Simulation summary

At the r²SCAN level, Mo1 Ta7 (R3̄m) (under uniaxial strain of +1.2% in the [11̄00] direction) shows an average volume per atom of 18 Å3/atom.
According to rVV10, C₉H₅N (P1̄) (under biaxial strain of +1.5% in the (001) plane) (remark: doubtful) has a hole effective mass (harmonic mean over directions) of 2.481 mₑ.
At the r2SCAN+D3(BJ) level, Cl4 Te1 (I4₁/amd) shows an average volume per atom of 29 Å3/atom. Experimentally, Cl4 Te1 (C2/c) has a volume of 30.23 Å³/atom (diffraction).
According to r²SCAN, Ag1 Co4 Ga2 Ni1 (R3̄m) has a magnetic moment per atom of 0.7 Bohr magnetons per atom.
According to HISS+SOC, Sc6TeSe (Amm2) (+1% biaxial strain in the (001) plane) has a computed electronic band gap of 0.0 eV.
According to DFT-LDA, Ba2FeCu3Ga10 (Cm) has a computed electronic band gap of 0.0 eV.
At the r²SCAN level, ordered La₃In₀.₅Ga₀.₅ (P6̄m2) shows an a of 7.261 Å, a c of 5.505 Å, a density of 6.726 g/cc, a mean nearest-neighbor separation of 3.311 Å, a shortest Ga nearest-neighbour distance of 3.335 Å and a distance from Ga to its farthest first-shell neighbor of 3.634 Å.
At the GGA-PBEsol level, C3 Hf6 N1 (C2) shows an average volume per atom of 14 Å3/atom.
According to r²SCAN, O3 W1 (P4̄2₁m) (under uniaxial strain of -0.8% in the [001] direction) has an a of 7.614 Å, a c of 3.860 Å, a density of 6.881 g/cc, a mean nearest-neighbor separation of 1.799 Å, a shortest W nearest-neighbour distance of 1.785 Å and a distance from W to its farthest first-shell neighbor of 2.088 Å. In experiments on unstrained O3 W1 (P21/c), the density is 7.27 g/cm³.
At the SevenNet-l3i5 (machine-learned potential) level, Bi1 Cr1 Se2 (R3̄m) shows an average volume per atom of 25 Å3/atom.
At the MACE-MPA-0+D3(BJ) (machine-learned potential) level, Ge1 In2 O6 Zn1 (R3) shows an incompressibility of 141 GPa.
At the HSE06+D3 level, C2H8ClNOGe (P-1) (at 3 GPa) shows an a of 5.406 Å, a b of 6.043 Å, a c of 8.416 Å, a density of 2.188 g/cc, a mean nearest-neighbor separation of 1.308 Å and a shortest H nearest-neighbour distance of 1.086 Å.
According to GGA-PBEsol, ordered AgAl₀.₇₅Ga₀.₂₅Te₂ (Cm) (under uniaxial strain of -1.5% in the [001] direction) has an average volume per atom of 30 Å3/atom.
According to GGA-PBEsol, Ca3 Se1 Te2 (P3̄m1) (keeping the Ca₃STe₂ lattice) has a hole effective mass (harmonic mean over directions) of 0.320 mₑ, a Hill shear modulus of 30.56 GPa, a Young's modulus (Voigt–Reuss–Hill average) of 76.51 GPa, a C11 of 89.35 GPa and a C12 of 27.40 GPa.
According to PET-OMat-S (machine-learned potential), Mg2Mn4Se4TeS (Cm) has a formation enthalpy of -0.6 eV/atom.
At the HSE level, Cu2 Mn1 S3 Se1 Si1 (Cm) (keeping the Cu₂CdSiS₃Se lattice) shows a computed electronic band gap of 2.4 eV.
At the GGA-PBEsol level, Pd3In2Sn3 (R-3m) shows a formation enthalpy of -0.2 eV/atom.
According to rVV10, fcc Rn (initial structure: fcc) has a computed minimum direct energy gap of 4.304 eV.
According to PBEsol+DMFT, Nb2AuC (P63/mmc) (+1% biaxial strain in the (11-20) plane) has a computed electronic band gap of 0.0 eV.
According to HSE, Ga1 Na1 Te2 (P4̄m2) (under biaxial strain of +0.5% in the (001) plane) has a strain along the (001) plane normal of -0.392 %.
At the r2SCAN+SOC level, MgV3N (Pm-3m) shows a N(E) within ~0.2 eV of E_F of 0.781 states/eV per atom, a maximum local spin moment of 0.829 μB and a largest magnitude of the atomic orbital moment μ_L of 0.016 μB.
At the rVV10 level, C10F8 (P21/c) (+2.4% uniaxial strain along [010]) (remark: doubtful) shows an electron effective mass m* of 8.14 mₑ.
According to r²SCAN, ordered Ge₀.₅Sn₀.₅S₀.₂₅Te₀.₆₂₅Se₀.₁₂₅ (P2/m) has a formation enthalpy of -0.1 eV/atom.
According to PET-OMAD-S (machine-learned potential), ordered Rb₀.₇₅K₀.₂₅InPH (R3m) has an average volume per atom of 24 Å3/atom.
At the r2SCAN+D3(BJ) level, Au2 F12 Mg1 (P4̄m2) (P = 2 GPa) shows a volume change of -6.060 %.
At the vdW-DF-cx level, delafossite CuInO2 (R-3m) (+3.38% shear strain between [0001] and [11-20]) (remark: doubtful) shows a hole effective mass (harmonic mean over directions) of 3.158 mₑ.
According to HSE, TaMnNiRh (I-4m2) (+0.75% uniaxial strain along [001]) (remark: doubtful: it relaxed to a cell whose proportions differ from the given one's by over 8%) has a magnetic moment per atom of 0.0 Bohr magnetons per atom.
According to v2-sregTM, hexagonal Ti₃Sn (under uniaxial strain of +1.5% in the [0001] direction) has a computed electronic band gap of 0.0 eV.
At the HSE level, ordered MgGa₀.₅Al₁.₅O₄ (R3m) (under biaxial strain of -2.4% in the (101̄0) plane) shows a c of 13.81 Å, a density of 4.196 g/cc, a mean nearest-neighbor separation of 1.867 Å, a shortest Mg nearest-neighbour distance of 1.895 Å, a distance from Mg to its farthest first-shell neighbor of 2.024 Å and a strain along the (101̄0) plane normal of 1.718 %.
At the r²SCAN level, Co1 Ge3 Ni3 Zr2 (Amm2) (under biaxial strain of +1% in the (001) plane) shows a N(E) within ~0.2 eV of E_F of 0.650 states/eV per atom, a strain energy per atom of 3.040 meV atom⁻¹ and an average in-plane normal stress (+ tensile, − compressive) of 3.311 GPa.
According to MS-B86bl, Ga4 In3 Pt1 Sr2 (P4̄m2) has a formation enthalpy of -0.4 eV/atom.
According to r²SCAN, Cu2ZnSi2 (C2/m) (on the lattice of Ag2ZnSi2) has a computed electronic band gap of 0.0 eV.